Calculated properties

We ran HSE12 on Be₅Pt (space group F4̄3m) (-1.2% equibiaxial strain in (001)) and found that its calculated bandgap energy is 0.42 eV. When RbGeSbI₆ (space group P312) is calculated with vdW-DF2 (remark: doubtful: it relaxed to a cell whose proportions differ from the given one's by over 8%), the average volume per atom is 46.4 Å³ per atom. We ran DFT (LDA) on HfCu₂Zn (space group Fm3̄m) and found that its average volume per atom is 13.6 Å³ per atom. When Na₂CaSiSe₄ (space group I4̄2m) is calculated with HSEsol, the calculated bandgap energy is 2.90 eV. Experiment gives GaS (phase not stated) a smallest direct gap of 3.05 eV (single crystal, 77 K). When gallium monosulfide (space group Pnnm) is calculated with AM05, the calculated lowest direct bandgap is 2.056 eV. We ran MEAM (force field) on MnCoNi₃ (space group Cm) and found that its ω_max(Γ) of the simulation cell is 302.3 cm⁻¹. Experimentally, Zn0.5Mg0.5Ga2O4 (alloy, spinel, Fd-3m) has a thermal conductivity of 10.34 W/(m K) (single crystal, 298 K). We ran DFT-PBEsol on MgZnGa4O8 (space group R3m) and found that its lowest zone-centre optic mode frequency (negative when imaginary) is 128.0 cm⁻¹, its average ε∞ is 4.145, its average lattice thermal conductivity at 300 K is 18.59 W/m·K, its in-plane (⊥ c) lattice thermal conductivity at 300 K is 18.87 W/m·K, its κL,c(300 K) is 18.03 W/m·K and its lattice thermal conductivity (κxx + κyy + κzz)/3 at 300 K with one isotope per element is 18.84 W/m·K. When tristrontium diarsenide (space group P3̄m1) is calculated with PET-MAD-S 1.6 (machine-learned potential) (remark: doubtful: it relaxed to a cell whose proportions differ from the given one's by over 8%), the lowest zone-centre optic mode frequency (negative when imaginary) is 84.62 cm⁻¹. When Sn₆CSi₃ (space group R3m) is calculated with DFT-r2SCAN, the ΔHf is 0.40 eV per atom. When ZnAsS (space group Pmn2₁) is calculated with DFT-PBEsol, the average DOS within approximately ±0.2 eV of the Fermi level is 0.301 states/eV per atom, the polycrystalline shear modulus in the Voigt-Reuss-Hill approximation is 28.63 GPa, the Hill-averaged Young's modulus is 75.94 GPa, the direction-averaged ωp is 4.613 eV, the direction-averaged resistivity scaling figure of merit (ρ0λ) is 17.11 10⁻¹⁶ Ω m² and the ν_VRH is 0.326. We ran GW (G0W0 from r2SCAN) on Ag₂Pb₂S₃ (space group C2/m) and found that its calculated bandgap energy is 1.00 eV. We ran PET-OMat-S (machine-learned potential) on SrMg₆Ga₂ (space group P4/mmm) and found that its polycrystalline shear modulus in the Voigt-Reuss-Hill approximation is 21.06 GPa, its Hill-averaged Young's modulus is 53.16 GPa, its elastic constant C11 is 63.42 GPa, its elastic constant C12 is 20.98 GPa, its elastic constant C13 is 29.58 GPa and its elastic constant C33 is 48.90 GPa. We ran TM on Y₃TiRu₄ (space group P4/mmm) (remark: doubtful) and found that its average DOS within approximately ±0.2 eV of the Fermi level is 0.682 states/eV per atom. When Cu3Au-type TiIr₃ (+1% equibiaxial strain in (111)) is calculated with MACE-MPA-0 (machine-learned potential) (remark: without LO-TO splitting), the top zone-centre optical mode is 183 cm⁻¹. When InGaSb₂O₈ (space group P1̄) is calculated with DFT (LDA), the orientationally averaged effective hole mass (harmonic average) is 1.589 m_0 and the ω_max(Γ) of the simulation cell is 750.5 cm⁻¹. When Sc₂Ni₄BCSi₂ (space group Amm2) is calculated with DFT-HSE06, the calculated bandgap energy is 0.00 eV. When CdZn₃Se₂Te₂ (space group Pm) (-2.4% equibiaxial strain in (010)) is calculated with DFT-HSE06, the average volume per atom is 26.7 Å³ per atom. We ran DFT (LDA) on VPtS₃Te (space group P3m1) (in the unit cell of SnPtS₃Te) and found that its average DOS within approximately ±0.2 eV of the Fermi level is 0.469 states/eV per atom, its degree of spin polarisation around EF is 83.21 % and its largest atomic spin magnetic moment is 1.206 μ_B. When CuSbS2 (Pnma) is measured, a = 6.016, b = 3.797, c = 14.499 Å (powder XRD, on the paper's own axes). When CuSbS2 (orthorhombic, Pnma) at ambient pressure is measured, the density is 4.98 g/cm³. When chalcostibite copper antimony disulphide (at p = 4 GPa) is calculated with DFT-r2SCAN, the unit cell dimension a is 5.960 Å, the b-axis lattice constant is 3.726 Å, the c-axis length is 14.15 Å, the crystal density is 5.271 g/cm3, the mean NN distance is 2.300 Å and the d_min(Cu–first shell) is 2.241 Å. When WMo2S4Te2 (space group Cm) (+2% uniaxial strain along [010]) is calculated with rVV10 (remark: without LO-TO splitting), the top zone-centre optical mode is 400 cm⁻¹. We ran DFT (LDA) on NaAgTl₂S₂Se₂ (space group C2) (remark: doubtful: it includes the strain energy of another functional's geometry) and found that its E_mix (ref. AgTlSSe and NaTlSSe, both I212121) is 6.005 meV atom⁻¹. When SrNiSeO₆ (space group P312) (at p = 2 GPa) is calculated with SG4 (remark: doubtful), the average ε∞ is 5.873 and the isotropically averaged refractive index n(λ → ∞) is 2.423. We ran HSE03 on Pb₂VO₄ (space group I4/mmm) (in the unit cell of Ba₂VO₄) and found that its lowest zone-centre optic mode frequency (negative when imaginary) is -156.8 cm⁻¹. When orthorhombic calcium metastannate is calculated with DFT-r2SCAN, the calculated lowest direct bandgap is 3.368 eV.